Computed values

When ZrSSe in P3m1 is calculated with SevenNet-0+D3(BJ) (machine-learned potential), the shear modulus (Hill average) is 22.18 GPa, the Young's modulus (Hill average) is 56.41 GPa, the elastic constant C11 is 107.4 GPa, the elastic constant C12 is 34.71 GPa, the elastic constant C13 is 16.19 GPa and the elastic constant C33 is 51.93 GPa.
We ran r2SCAN on wurtzite MgTe and found that its shear modulus (Hill average) is 13.38 GPa, its Young's modulus (Hill average) is 35.90 GPa, its elastic constant C11 is 56.79 GPa, its elastic constant C12 is 30.82 GPa and its elastic constant C13 is 25.40 GPa.
We ran PBE on B1 BaO and found that its shear modulus (Hill average) is 35.38 GPa, its Young's modulus (Hill average) is 90.80 GPa, its elastic constant C11 is 116.7 GPa, its elastic constant C12 is 46.43 GPa and its elastic constant C44 is 35.56 GPa. Experiment gives BaO (Fm-3m) a shear modulus of 36.79 GPa (rock salt, 296 K, adiabatic, Hill average of single-crystal constants, ultrasonic pulse), a C11 of 126.1 GPa (experimental value quoted from Madelung's handbook), a C12 of 49 GPa and a C44 of 34.4 GPa (cubic, single crystal, 298 K).
We ran PBEsol on CaSnO2 in P4mm and found that its shear modulus (Hill average) is 11.83 GPa, its Young's modulus (Hill average) is 31.77 GPa, its elastic constant C11 is 75.90 GPa, its elastic constant C12 is 73.50 GPa and its elastic constant C13 is 18.76 GPa.
We ran PET-OMat-S (machine-learned potential) on MnRu6Al in P4/mmm and found that its shear modulus (Hill average) is 92.57 GPa, its Young's modulus (Hill average) is 244.9 GPa, its elastic constant C11 is 321.9 GPa, its elastic constant C12 is 184.9 GPa, its elastic constant C13 is 187.3 GPa and its elastic constant C33 is 311.6 GPa.
When Ga2AlBi3 in P-3m1 is calculated with PET-OMAD-S (machine-learned potential), the shear modulus (Hill average) is 4.12 GPa, the Young's modulus (Hill average) is 12.00 GPa, the elastic constant C11 is 46.65 GPa, the elastic constant C12 is 45.56 GPa, the elastic constant C13 is 40.36 GPa and the elastic constant C33 is 82.57 GPa.
When PbMgSeTe in R3m is calculated with SevenNet-l3i5 (machine-learned potential), the shear modulus (Hill average) is 19.54 GPa, the Young's modulus (Hill average) is 50.83 GPa, the elastic constant C11 is 70.23 GPa, the elastic constant C12 is 32.35 GPa, the elastic constant C13 is 30.10 GPa and the elastic constant C33 is 58.57 GPa.
We ran PET-OMat-S (machine-learned potential) on alpha-Sn and found that its shear modulus (Hill average) is 17.57 GPa, its Young's modulus (Hill average) is 44.93 GPa, its elastic constant C11 is 48.67 GPa, its elastic constant C12 is 26.43 GPa, its elastic constant C44 is 23.86 GPa and its Poisson's ratio (Hill average) is 0.279. In experiments on it, the C11 is 69.1 GPa (α (diamond cubic)), the C12 is 29 GPa (diamond) and the C44 is 36.2 GPa (gray tin). In experiments on Sn (I41/amd), the shear modulus is 20 GPa and the Poisson's ratio is 0.36. In experiments on Sn (tetragonal, I41/amd), the Young's modulus is 49.9 GPa.
When In3As2Sb in P3m1 is calculated with PBE (remark: doubtful), the shear modulus (Hill average) is 20.34 GPa, the Young's modulus (Hill average) is 52.83 GPa, the elastic constant C11 is 72.63 GPa, the elastic constant C12 is 33.80 GPa, the elastic constant C13 is 23.77 GPa and the elastic constant C33 is 85.10 GPa.
We ran EAM (force field) on PtCu2Al3 in Fmm2 and found that its shear modulus (Hill average) is 18.07 GPa, its Young's modulus (Hill average) is 50.60 GPa, its Poisson's ratio (Hill average) is 0.400, its longitudinal speed of sound in a polycrystal is 3.780 km/s, its transverse speed of sound in a polycrystal is 1.544 km/s and its elastic Debye temperature is 212.3 K.
When cubic CsGeBr3 in Pm-3m is calculated with PBEsol+D3, the shear modulus (Hill average) is 17.43 GPa, the Young's modulus (Hill average) is 43.92 GPa, the elastic constant C11 is 65.22 GPa, the elastic constant C12 is 13.17 GPa and the elastic constant C44 is 13.25 GPa.
When γ-GeTe in Pnma is calculated with LDA (remark: doubtful: this method may have relaxed the cell to another structure than the given one), the shear modulus (Hill average) is 45.74 GPa and the Young's modulus (Hill average) is 106.5 GPa. When GeTe (R3m) is measured, the shear modulus is 20 GPa (resonant ultrasound spectroscopy at room temperature) and the Young's modulus is 50.9 GPa (resonant ultrasound spectroscopy at room temperature).
When Ti2NbN3 in P-3m1 is calculated with PET-OMat-S (machine-learned potential), the shear modulus (Hill average) is 130.9 GPa, the Young's modulus (Hill average) is 338.3 GPa, the elastic constant C11 is 433.4 GPa, the elastic constant C12 is 161.4 GPa, the elastic constant C13 is 211.5 GPa and the elastic constant C33 is 399.6 GPa.
We ran GFN1-xTB (tight binding) on B7N2P3As2 in Imm2 and found that its shear modulus (Hill average) is 137.0 GPa, its Young's modulus (Hill average) is 330.6 GPa, its Poisson's ratio (Hill average) is 0.206, its Vickers hardness (empirical estimate) is 20.69 GPa, its longitudinal speed of sound in a polycrystal is 9.748 km/s and its transverse speed of sound in a polycrystal is 5.931 km/s.
We ran SevenNet-l3i5 (machine-learned potential) on Cu3InAlO6 in R3m and found that its shear modulus (Hill average) is 18.36 GPa, its Young's modulus (Hill average) is 52.92 GPa, its elastic constant C11 is 185.3 GPa, its elastic constant C12 is 128.1 GPa, its elastic constant C13 is 129.9 GPa and its elastic constant C33 is 202.2 GPa.
When SrBa2F6 in P-3m1 is calculated with SevenNet-l3i5 (machine-learned potential), the shear modulus (Hill average) is 26.01 GPa, the Young's modulus (Hill average) is 68.19 GPa, the elastic constant C11 is 92.62 GPa, the elastic constant C12 is 44.11 GPa, the elastic constant C13 is 42.80 GPa and the elastic constant C33 is 96.30 GPa.